DFT results

Calculations on akermanite dicalcium magnesium disilicate with BLYP yield a lattice parameter a of 7.951 Å and a unit-cell edge length c of 5.096 Å. Experiment gives Ca2MgSi2O7 (P-421m) a = 7.84, c = 5.01 Å (åkermanite).
With HSE, we obtain for In2Li2SiSe6 (Cc, no. 9) a lattice parameter a of 12.763 Å, a b of 7.477 Å, a unit-cell edge length c of 12.709 Å and a crystallographic angle β of 109.72 °. As measured, In2Li2SiSe6 (Cc) has a = 12.621, b = 7.379, c = 12.58 Å (single crystal, 296 K, single-crystal diffraction, on the paper's own axes).
Calculations on Ruddlesden-Popper ZrBa2S4 with r²SCAN yield a lattice parameter a of 4.981 Å and a unit-cell edge length c of 15.828 Å. In the lab, it shows a = 4.854, c = 15.911 Å (single crystal, 100 K, single-crystal X-ray diffraction).
Calculations on columbite-type nickel(II) niobate with vdW-DF3-opt2 yield a lattice parameter a of 13.980 Å, a b of 5.682 Å and a unit-cell edge length c of 5.024 Å. As measured, it has a = 14.032, b = 5.687, c = 5.033 Å (diffraction, on the paper's own axes).